First-principles data

| Formula | Symmetry | Case | Functional | Volume [Å³/atom] | experiment |
|---|---|---|---|---|---|
| CoRu | Cmcm, orthorhombic | - | PBEsol | 12 | - |
| ordered Ta0.5Nb0.5P | Pmm2, orthorhombic | Pmm2 order with 25% unlike pairs | PBE | 16 | - |
| ordered Al0.8Ga0.2P0.8Sb0.2 | Cm, monoclinic | -4.5% biaxial strain in the (001) plane | PET-OMAD-S (machine-learned potential) | 21 | - |
| L12 AgPt3 | Pm-3m | - | PBEsol | 15 | volume 14.83 Å³/atom (diffraction) |
| ferroelectric PS3Sn | - | - | r²SCAN+rVV10 | 23 | volume 22.86 Å³/atom (diffraction) |
| pyrite-type PdSe2 | - | - | PET-OMat-S (machine-learned potential) | 21 | PdSe2 (Pbca): volume 21.20 Å³/atom (diffraction) |
| Nb2CN | Imm2 | - | SevenNet-0 (machine-learned potential) | 12 | - |
| N3NbZr2 | Immm, orthorhombic | -1.2% biaxial strain in the (001) plane | PBE | 11 | - |
| Br4CuGa | C2/m, monoclinic | -1% uniaxial strain along [010] | PBE+D3(BJ) | 25 | - |
| InAlSb2 | P3m1 | - | PET-OMat-S (machine-learned potential) | 33 | - |
| SC16 GaAs | Pa-3 | - | r²SCAN | 21 | GaAs (F-43m): volume 22.59 Å³/atom (diffraction) |
| FeNi3 | I4/mmm, tetragonal | +0.75% uniaxial strain along [110] | PBE | 11 | unstrained FeNi3 (Pm-3m): volume 11.14 Å³/atom (diffraction) |
| INNi3Sn2 | R3m, rhombohedral | -0.5% uniaxial strain along [1-100] | MACE-MPA-0 (machine-learned potential) | 17 | - |
| MnFe3 | P-6m2 | - | r²SCAN | 10 | - |
| MoN | P63/mmc | +0.8% uniaxial strain along [11-20] | SevenNet-0 (machine-learned potential) | 10 | unstrained MoN (P63mc): volume 10.01 Å³/atom (diffraction) |
| BaCO3 | P63/mmc | - | SevenNet-l3i5 (machine-learned potential) | 15 | BaCO3 (Pnma): volume 15.19 Å³/atom (diffraction) |
| ordered HgS0.6Se0.4 | R3m, rhombohedral | - | Stillinger-Weber (force field) | 26 | - |
| La2NiO10Ti3 | I-4m2, tetragonal | +1.5% biaxial strain in the (110) plane | PBEsol | 12 | - |
| ordered ReS0.25Se0.25Te1.5 | P3m1, trigonal | - | rev-vdW-DF2 | 24 | - |
| Au2CdLiPt4 | Pmmm, orthorhombic | - | LDA | 15 | - |
| S2SeZn3 | P63mc, hexagonal | - | PBEsol | 20 | - |
| CdHgS2 | Pmn21 | - | PBE | 26 | - |
| B2 ClCs | - | - | PET-MAD-S 1.6 (machine-learned potential) | 35 | volume 34.84 Å³/atom (diffraction) |
| ordered Hf0.8Zr0.2N | R-3m, rhombohedral | at 6 GPa | PBEsol | 11 | - |
| InO6Sr2V | Fm-3m, cubic | - | PBEsol | 13 | - |
| VTaO4 | Cmmm | - | MACE-MPA-0 (machine-learned potential) | 12 | - |
| chalcopyrite CuGaTe2 | - | +1.6% biaxial strain in the (001) plane | PW91 | 29 | - |
| half-Heusler BiNiY | - | - | r²SCAN | 22 | - |
| LiPtIn2 | Fm-3m | - | r²SCAN | 18 | - |
| NaNiO2 | P21/c, monoclinic | +2% biaxial strain in the (001) plane | PBEsol | 10 | unstrained NaNiO2 (C2/m): volume 9.98 Å³/atom (diffraction) |
| BiI3 | P-31m, trigonal | - | PBE+D3(BJ) | 42 | BiI3 (R-3): volume 42.23 Å³/atom (diffraction) |
| Ni6BSn2 | P-62m | - | PBE | 13 | - |